Q: What does DFT (PBEsol) give for BaPbTi₂O₆ in Imm2 (-1.5% equibiaxial strain in (001))?
A: The calculated minimum direct band gap is 2.546 eV.

Task: estimate the rVV10 result for Sn₂SSe in Amm2 (at the lattice parameters of Pb₂SSe) (remark: doubtful).
Answer: hole eff. mass (directional harmonic avg.) 0.261 mₑ

Q: What does r2SCAN meta-GGA give for Ni₂InBi in P4mm (P = 4 GPa)?
A: The calculated band gap Eg is 0.0 eV.

Q: What does PBEsol+D3 give for K₂Mg₂SbBi in P4mm (remark: doubtful)?
A: The hole eff. mass (directional harmonic avg.) is 0.476 mₑ.

Task: estimate the DFT (PBEsol) result for GeSi9 in I-4m2 (-1.6% uniaxial strain along [100]).
Answer: lattice parameter c 27.38 Å, crystal density 2.686 g/cm3, ⟨dNN⟩ 2.347 Å, minimum first-shell coordination distance d_min of Ge 2.374 Å, distance from germanium to the furthest atom in its first coordination sphere 2.385 Å and strain averaged over the two transverse directions 0.345 %

Q: What does DFT (PBE) give for Cd₆ZnSTe₆ in Cm (-0.5% equibiaxial strain in (100))?
A: The effective mass of electrons is 0.07 mₑ.

Q: What does optB88-vdW give for WS₃ in Pm-3m (+1.2% equibiaxial strain in (111))?
A: The energy relative to the unstrained structure is 2.355 meV/atom and the mean in-plane stress σ∥ (positive = tensile) is 1.275 GPa.

Experiment gives Al0.5Ga1.5O3 (alloy, monoclinic beta, C2/m) a band gap of 5.15 eV (film, XPS energy loss onset).
Task: estimate the DFT-LDA result for Ga₃AlO₆ in Cm (-1.5% equibiaxial strain in (010)).
Answer: calculated band gap Eg 2.8 eV

Task: estimate the DFT-LDA result for an atomically thin sheet of TaSe₂ (uniaxially strained by -1.5% along a shortest lattice vector).
Answer: D(E) averaged from about 0.2 eV below to about 0.2 eV above EF 0.795 states/eV per atom, energy relative to the unstrained structure 2.486 meV/atom and in-plane uniaxial stress (+ tensile, − compressive) -1.502 N/m

Q: What does Stillinger-Weber (force field) give for Zn₃SeTe₂ in P3m1 (-2% equibiaxial strain in (0001))?
A: The volume per atom is 26 Å3/atom.

Q: What does PET-OMat-S (machine-learned potential) give for RuTl₃ in P4₂/mnm?
A: The E_form is 0.2 eV per atom.

Q: What does DFT (PBE) give for Rb₂SnBrClI₄ in I4mm?
A: The E_form is -1.1 eV per atom.